vacancy-ordered double perovskite Cs2TeBr6 (Fm-3m), start: r²SCAN / GW (G0W0 from r2SCAN) / theoretical band gap: 3.4 eV; vs observed: optical gap 2.68 eV (powder, UV-visible absorption)
Al1 Ba1 F6 Rb1 (P6_3mc, No. 186) / HSE06 / theoretical least direct gap: 10.09 eV
Br2 O3 Si2 (I2_13, No. 199) / r2SCAN / electronic permittivity by r2SCAN: 2.40
Cl6 Cu1 Rb2 Rh1 (Fm-3m, No. 225) / r2SCAN+rVV10 / formation energy: -1.5 eV/atom
Br3 Fe1 Tl1 (Pnma, No. 62) / r2SCAN+U / formation energy: -0.9 eV/atom
strontium mononitride (Fm-3m, No. 225) / r2SCAN / largest atomic moment: 0.94 μB / magnetisation: 0.30 T / size of the spin polarisation at Fermi level: 100 % / lead of parallel spins over the best other order: 12 meV per magnetic atom
O6 Ru2 Zn1 (P4_2/mnm, No. 136) / r2SCAN / density: 6.31 g/cm³ / cohesive energy: 4.65 eV/atom
F2 Mn1 O5 P2 (C2, No. 5) / PBEsol+U+V / d share of the valence-band top by PBEsol+U+V: 29 % / mean U by linear response: 7.18 eV / mean V to the ligands by linear response: 1.27 eV
dimercury diiodide (I4/mmm, No. 139) / r2SCAN+D4 / theoretical least direct gap: 2.26 eV
Cs2 Mn2 O11 V3 (Cm, No. 8) / r2SCAN+U / largest atomic moment: 3.91 μB / magnetisation: 0.00 T / lead of parallel spins over the best other order: -3 meV per magnetic atom
B2 Mg1 Ni3 (P6_222, No. 180) / PBEsol / formation energy: -0.4 eV/atom
NiOsSb4 (P2/m) / r2SCAN / formation energy: -0.1 eV/atom
Ba2 Mn2 O1 Sb2 (P6_3/mmc, No. 194) / r2SCAN+rVV10 / formation energy: -1.4 eV/atom
F4 Fe1 Sr1 (I4/mcm, No. 140) / PBE / largest atomic moment: 3.35 μB / magnetisation: 0.00 T / lead of parallel spins over the best other order: -1 meV per magnetic atom
Li3 Na1 O5 Te1 (P-1, No. 2) / r2SCAN / electronic permittivity by r2SCAN: 3.06
Ho2 Ni1 Pt7 (I4/mmm, No. 139) / r2SCAN / density: 17.94 g/cm³ / energy above competing phases: 23 meV/atom / states at Fermi level: 0.72 per eV per atom
Rb2CoPdF6 (P4/mmm) / r2SCAN+U / theoretical least direct gap: 1.98 eV
ordered Sr0.5Ca0.5GaAl (P-6m2, No. 187) / r2SCAN / shear modulus: 33 GPa / Young's modulus: 80 GPa
xenotime-type europium orthophosphate / PBEsol / energy to lift an f electron into the empty bands, in the Hubbard-I limit: 9.0 eV
2H β-gallium monoselenide / GW (G0W0 from r2SCAN) / theoretical band gap: 2.2 eV; vs observed: band gap 2.04 eV (hexagonal)
barite-type anhydrous calcium sulfate (Pnma, No. 62) / r2SCAN / density: 3.20 g/cm³ / energy above competing phases: 44 meV/atom / cohesive energy: 5.08 eV/atom; vs observed: CaSO4 (Cmcm): cohesive energy 2887.8 kJ/mol (298 K, standard enthalpy of atomisation); CaSO4 (orthorhombic, Cmcm): density 2.96 g/cm³ (298 K)
thallium hydroxide (P-3m1, No. 164) / rev-vdW-DF2 / net magnetic moment: 0.0 μB/atom
barium digermanide (P4_332, No. 212) / r2SCAN / volume: 28 Å³/atom; vs observed: BaGe2 (I41/amd): volume 27.76 Å³/atom (diffraction)
I2 Ni1 Se6 (P-1, No. 2), gap: HSE06, wavelength: 589, thickness: 500 / r2SCAN+rVV10 with independent particles and HSE06's gap, where absorption reaches 1 per μm (remark: by direct transitions alone, 0.04 eV above the indirect gap) / photon energy at which absorption reaches 1 per μm: 1.46 eV